formula & symmetry & case & theory & atomic volume [Å³ per atom] & lab value \\
\hline
K2ZnGeCl6 & R3 & - & AM05 & 34.5 & - \\
VTiSiC3 & P3m1 & at 6 GPa & HISS & 11.0 & - \\
Ag1 La1 Te2 & R$\bar{3}$m & - & SCAN+rVV10 & 31.0 & - \\
Ge3 Si7 & Imm2 & - & HSE & 20.9 & - \\
lithium tetrabromozincate (Li$_{2}$ZnBr$_{4}$) & P$\bar{4}$2m & - & GGA-PBEsol & 26.6 & Li2ZnBr4 (Pnma): volume 24.79 Å³/atom (diffraction) \\
magnesium monoxide (MgO) & R3m & - & HSE & 11.9 & MgO (Fm-3m): volume 9.34 Å³/atom (diffraction) \\
Rh1 Ta1 & P4/mmm & - & PET-OMAD-S (machine-learned potential) & 15.4 & - \\
Ce1 P1 Pd1 & P6$_{3}$/mmc & - & PET-OMat-S (machine-learned potential) & 20.1 & - \\